| crystal | space group | system | experiment | method | remark | result |
|---|---|---|---|---|---|---|
| (10-10) trigonal RhKSe₂ surface | No. 164 | film 9.9 angstroms in thickness | - | r²SCAN+rVV10 | - | VBM depth below vacuum 4.2 eV |
| (1 0 0) monoclinic Sc₄GeO₈ surface | No. 12 | film 15.1 angstroms in thickness | - | GGA-PBEsol | - | electron affinity 5.0 eV |
| FeCo3Al4 | P4/mmm | - | - | SCAN+rVV10 | - | electronic DOS in a window of about ±0.4 eV centered on the Fermi energy 0.404 states/eV per atom; spin polarization ratio near the Fermi energy -29.29 %; maximum local spin moment 0.543 μB |
| B2 RuTi | - | Pb dopant on a Ru site, with 25% lead | - | WC | - | electronic DOS in a window of about ±0.4 eV centered on the Fermi energy 0.877 states/eV per atom |
| rhombohedral Al₂Ga₂Rh₃ | No. 166 | - | - | GGA-PBEsol | - | mean atomic volume 15 A^3/atom |
| RuCo2Ni2Al5 | Amm2 | - | - | r²SCAN | - | unit-cell parameter a 2.948 Å; b 4.029 Å; unit cell dimension c 20.18 Å; density ρ 6.530 g/cm^3; ⟨dNN⟩ 2.466 Å; mean Ni–neighbor distance (8 nearest neighbors) 2.505 Å |
| rocksalt PbSe | - | Li dopant on a Pb site, 1 out of 16 | undoped PbSe (halite, Fm-3m): band gap 0.27 eV | LMBJ | - | calculated largest Eg near the Fermi energy 0.836 eV; calculated energy separation between the highest filled and lowest empty states 0.000 eV |
| Mg4IrZn | I4/mcm | Pt substituting for Ir, 1 in 8 | - | GGA-PBEsol | - | energy of substitution -0.9 eV |
| Ti2Pd2Ni2InAl | P-4m2 | Fe substituting for Pd, 1 in 8 | - | r²SCAN | - | unit-cell parameter a 4.290 Å; unit cell dimension c 6.238 Å; average bond length at the dopant site (13 nearest neighbors) 2.726 Å; relative variation of the volume per atom -1.289 % |
| (1 1 0) cubic CaRa₂SeO₆ surface | No. 225 | film 8.8 angstroms in thickness | - | GGA-PBEsol | - | surface energy σ 1.2 J/m^2 |
| triclinic MnAsSe₄ | No. 2 | - | - | PBEsol+DMFT | - | calculated E_gap 0.0 eV |
| CsKCuBrCl6 | I-4m2 | - | - | r²SCAN+D3(BJ) | doubtful: it includes the strain energy of another functional's geometry | mixing energy relative to Cs₂CuBrCl₆ and K₂CuBrCl₆ in the I4/mmm structure 1.844 meV/atom |
| Ga3AlN4 | R3m | - | Ga3AlN4 (alloy, P63mc): band gap 3.95 eV (film, 106 nm, 300 K, spectroscopic ellipsometry) | HSEsol+SOC | - | calculated minimum vertical band gap 3.391 eV |
| monoclinic Mo₂V₉ | No. 12 | Zr dopant on a vanadium site (site 3 of 5), with 11.1% zirconium | - | HSE06 | - | electronic DOS in a window of about ±0.4 eV centered on the Fermi energy 0.899 states/eV per atom |
| Hf3Zr3MnSn2 | P-62m | - | - | MACE-MPA-0 (machine-learned potential) | - | single-crystal elastic constant C44 68.52 GPa; Poisson's ratio (Hill) 0.302 |
| Sn₂CuSr | - | (001) thin film, ~9 Å thick, outermost Sn replaced by Pb | - | GGA-PBEsol | - | electronic DOS in a window of about ±0.2 eV centered on the Fermi energy 0.488 states/eV per atom |
| Ag₃Pd₄ | - | (101) thin film, ~8 Å thick ({771} of the parent cubic lattice), outermost Ag replaced by Zn | - | GGA-PBEsol | - | electronic DOS in a window of about ±0.2 eV centered on the Fermi energy 0.855 states/eV per atom |
| monoclinic Ti₆Hf₂C₅ | No. 8 | Ta dopant on a Hf site (4-fold site), 1 out of 4 | - | r²SCAN+SOC | doubtful: it includes the strain energy of another functional's geometry | energy of substitution 0.0 eV |
| Cu3Ga | Pmmn | - | - | GGA-PBEsol | - | mean atomic volume 12 A^3/atom |
| tetragonal PdErAsP | No. 129 | - | - | EV93 | - | electronic DOS in a window of about ±0.2 eV centered on the Fermi energy 1.187 states/eV per atom; spin polarization ratio near the Fermi energy -41.72 %; maximum local spin moment 2.591 μB |
| (0 0 1) monoclinic ZrCuF₆ surface | No. 12 | film 12.4 angstroms in thickness | - | HSE06 | - | electron affinity 5.8 eV |
| tetragonal VCaF₄ | No. 109 | - | - | r²SCAN+rVV10 | - | maximum local spin moment 2.420 μB |
| monoclinic PtLa₆Se₅ | No. 12 | - | - | OFR2 | - | electronic DOS in a window of about ±0.4 eV centered on the Fermi energy 0.629 states/eV per atom |
| (11-20) rhombohedral BiMgO₃ surface | No. 148 | film 5.6 angstroms in thickness | - | r²SCAN | - | electron affinity 4.9 eV |
| monoclinic Y₆C₂PS₃ | No. 12 | - | - | r²SCAN | - | electronic DOS in a window of about ±0.4 eV centered on the Fermi energy 0.162 states/eV per atom |
| cubic GaFeMn₂ | No. 225 | neutral Ga monovacancy, 32-site supercell | - | PBEsol+DMFT | - | largest persistent d-electron local moment in the paramagnet 2.622 μB; largest instantaneous d-electron local moment 3.082 μB |
| (11-20) hexagonal ScCsS₂ surface | No. 194 | film 7.7 angstroms in thickness | - | r²SCAN+rVV10 | - | electron affinity 2.0 eV |
| trigonal ordered Mg₀.₅Zn₀.₅S | No. 156 | - | - | GLLB-SC | - | calculated E_gap 4.2 eV |
| TiRuP | P-62m | (10-10) surface, 21.5 Å film | - | r²SCAN+SOC | - | electronic DOS in a window of about ±0.2 eV centered on the Fermi energy 0.673 states/eV per atom |
| Ni4AuAgIn6 | P2/m | neutral Au-on-In antisite (next to 1 Ag, 1 Au, 3 In and 4 Ni), 36-atom cell, from the pure elements | - | BEEF-vdW | doubtful: it includes the strain energy of another functional's geometry | E_form 0.2 eV |
| Cs2ReFBr5 | I4mm | - | - | r²SCAN+D3(BJ) | not the ground state | maximum local spin moment 1.618 μB |
| PtNi2Si3 | R3m | Sn substituting for Si (site 1 of 3), 1 in 12 | - | HSE06 | - | electronic DOS in a window of about ±0.4 eV centered on the Fermi energy 0.309 states/eV per atom |